r2SCAN meta-GGA gives In3Ag2Co2Sb3 (space group P3m1) (-3.6% uniaxial strain along [1-100]) an electronic density of states near the Fermi level (within about 0.2 eV) of 0.496 states/eV per atom and a uniaxial stress (+ tensile, − compressive) of -2.316 GPa.

HSE06 hybrid DFT predicts that Y4Au3Sb (yttrium gold antimonide) (space group I4/mmm, #139) has an electronic density of states near the Fermi level (within about 0.2 eV) of 0.521 states/eV per atom, a single-crystal elastic constant C11 of 116.3 GPa, a single-crystal elastic constant C12 of 60.31 GPa, a single-crystal elastic constant C13 of 63.86 GPa, a single-crystal elastic constant C33 of 121.1 GPa and a single-crystal elastic constant C44 of -109.0 GPa.

TASK gives Fe4Ti3Si (iron titanium silicide) (space group Im-3m, #229) an electronic density of states near the Fermi level (within about 0.2 eV) of 0.099 states/eV per atom.

LDA (VWN) predicts that TaWPtS6 (tantalum tungsten platinum sulfide) (space group Cm, #8) (remark: doubtful: the average over energy may be far from the value at the Fermi level itself, and can even change the other way) has an electronic density of states near the Fermi level (within about 0.2 eV) of 0.426 states/eV per atom.

DFT (PBEsol) predicts that MnBa2SeO6 (space group P4/mmm, #123) (lattice parameters set to Ba2MnTeO6 values) has an electronic density of states near the Fermi level (within about 0.2 eV) of 0.195 states/eV per atom, a degree of spin polarisation around EF of 72.56 % and a largest on-site spin moment of 2.831 μ_B.

M06-SX predicts that Ga4N2AsSb (space group Pmm2, #25) has an electronic density of states near the Fermi level (within about 0.2 eV) of 0.107 states/eV per atom.

DFT (PBEsol) gives the Y-Pt-Ni compound YPt2Ni (space group P4/mmm, #123) an electronic density of states near the Fermi level (within about 0.2 eV) of 0.790 states/eV per atom, a ⟨vF⟩ of 3.171 10⁵ m/s, a degree of spin polarisation around EF of -32.29 %, a Hill shear modulus of 79.99 GPa, an aggregate Young's modulus Y (VRH) of 208.6 GPa and a single-crystal elastic constant C11 of 253.1 GPa.

r2SCAN meta-GGA gives the Mg-Y-Au-Cu compound Mg3Y3Au2Cu (space group P-62m, #189) ((11-20)-plane biaxial strain: +2.4%) an electronic density of states near the Fermi level (within about 0.2 eV) of 0.730 states/eV per atom, an E_strain of 7.555 meV atom⁻¹ and a half-trace of the in-plane stress tensor (compression negative) of 2.239 GPa.

MVS predicts that the Hf-In compound Hf3In2 (space group R-3m, #166) (at a pressure of 2 GPa) has an electronic density of states near the Fermi level (within about 0.2 eV) of 0.747 states/eV per atom.

r2SCAN meta-GGA gives Pb2CoVO6 (lead cobalt vanadium oxide) (space group Fm-3m, #225) (lattice parameters set to Pb2CoNbO6 values) an electronic density of states near the Fermi level (within about 0.2 eV) of 0.359 states/eV per atom, a degree of spin polarisation around EF of -99.84 % and a largest on-site spin moment of 2.986 μ_B.

DFT (PBEsol) predicts that the Nb-Au-Ag compound NbAu6Ag (space group C2/m, #12) (-1.2% strain applied along the [001] axis) has an electronic density of states near the Fermi level (within about 0.2 eV) of 0.453 states/eV per atom, an E_strain of 0.548 meV atom⁻¹ and a uniaxial stress (+ tensile, − compressive) of -0.867 GPa.

HSE06 hybrid DFT predicts that hexagonal tungsten monocarbide (space group P-6m2, #187) (uniaxial [11-20] strain of +3%, laterally clamped) has an electronic density of states near the Fermi level (within about 0.2 eV) of 0.094 states/eV per atom, an E_strain of 21.66 meV atom⁻¹ and a uniaxial stress (+ tensile, − compressive) of 21.55 GPa.

LAK predicts that ruthenium monosilicide (space group Pmmn, #59) has an electronic density of states near the Fermi level (within about 0.2 eV) of 0.430 states/eV per atom and a ⟨vF⟩ of 4.079 10⁵ m/s.

r2SCAN meta-GGA gives the Ni-In compound NiIn4 (space group I4/mmm, #139) an electronic density of states near the Fermi level (within about 0.2 eV) of 0.430 states/eV per atom.

DFT (PBEsol) predicts that Ti4RuCu3 (space group Pmm2) has an electronic density of states near the Fermi level (within about 0.2 eV) of 0.817 states/eV per atom.

Measurements on unstrained FeGe2 (tetragonal Al2Cu type, I4/mcm) find an ordered moment of 1.2 μB (for Fe). AM05+SOC predicts that iron digermanide (space group I4/mcm, #140) (under +4.5% shear between [110] and [001]) has an electronic density of states near the Fermi level (within about 0.2 eV) of 0.517 states/eV per atom, a largest on-site spin moment of 1.176 μ_B and a maximum magnitude of the site-projected orbital moment of 0.037 μ_B.

r2SCAN meta-GGA gives the Pt-Al compound Pt7Al (space group Fm-3m, #225) (at a pressure of 4 GPa) (remark: doubtful) an electronic density of states near the Fermi level (within about 0.2 eV) of 1.002 states/eV per atom.

HSE06 hybrid DFT gives AuCuIn2O2Se2 (space group P-4m2) an electronic density of states near the Fermi level (within about 0.2 eV) of 0.104 states/eV per atom.

SCAN gives the Pt-Al compound Pt2Al3 (space group P-3m1, #164) (-1.2% strain applied along the [0001] axis) an electronic density of states near the Fermi level (within about 0.2 eV) of 0.171 states/eV per atom.

HSEsol predicts that the Ti-Mo-Co compound Ti2Mo5Co (space group Pmmm, #47) has an electronic density of states near the Fermi level (within about 0.2 eV) of 0.547 states/eV per atom, a degree of spin polarisation around EF of 19.56 % and a largest on-site spin moment of 1.788 μ_B.

SOGGA predicts that MoCsSeO6 (space group P312, #149) (lattice parameters set to CsMoTeO6 values) has an electronic density of states near the Fermi level (within about 0.2 eV) of 0.178 states/eV per atom.

vdW-DF-cx gives the Mg-Pd-Cd compound Mg3Pd4Cd2 (space group P-3m1, #164) an electronic density of states near the Fermi level (within about 0.2 eV) of 0.349 states/eV per atom.

HSE06 hybrid DFT gives Sr2Pd4As3Bi (space group P-4m2) an electronic density of states near the Fermi level (within about 0.2 eV) of 0.366 states/eV per atom.

rMS-RPBEl gives the Mn-Co-Sn compound Mn2Co3Sn (space group P-3m1, #164) (lattice parameters set to Mn2Co3Ge values) an electronic density of states near the Fermi level (within about 0.2 eV) of 0.311 states/eV per atom, a degree of spin polarisation around EF of 96.12 % and a largest on-site spin moment of 3.031 μ_B.